tetragonal Sb<sub>2</sub>S<sub>2</sub>Te (No. 139); r²SCAN; volume 26 Å³ per atom
trigonal BaAl<sub>2</sub>Si<sub>2</sub>O<sub>8</sub> (No. 147); SevenNet-l3i5 (machine-learned potential); volume 15 Å³ per atom [measured: BaAl2Si2O8 (P21/c): volume = 14.31 Å³/atom (diffraction)]
tetragonal ordered Ge<sub>0.5</sub>Sn<sub>0.5</sub>TaC (No. 119); PET-MAD-S 1.6 (machine-learned potential) (remark: doubtful: it relaxed to a cell whose proportions differ from the given one's by over 8%); volume 18 Å³ per atom
hexagonal Bi<sub>2</sub>Ge<sub>3</sub>O<sub>9</sub> (No. 176), +0.5% biaxial strain in the (0001) plane; r²SCAN; volume 15 Å³ per atom [measured: unstrained Bi2Ge3O9 (P63/m): volume = 14.86 Å³/atom (diffraction)]
orthorhombic Ir<sub>3</sub>Fe (No. 63), +1% biaxial strain in the (001) plane; PET-OMat-S (machine-learned potential); volume 14 Å³ per atom
tetragonal Pt<sub>2</sub>Cu<sub>3</sub>Al<sub>5</sub> (No. 123); MACE-MPA-0 (machine-learned potential); volume 14 Å³ per atom
orthorhombic MnFe<sub>2</sub>Ge<sub>3</sub> (No. 65); GGA-PBEsol; volume 14 Å³ per atom
tetragonal ScRuAl<sub>5</sub> (No. 123); rMS-RPBEl; volume 17 Å³ per atom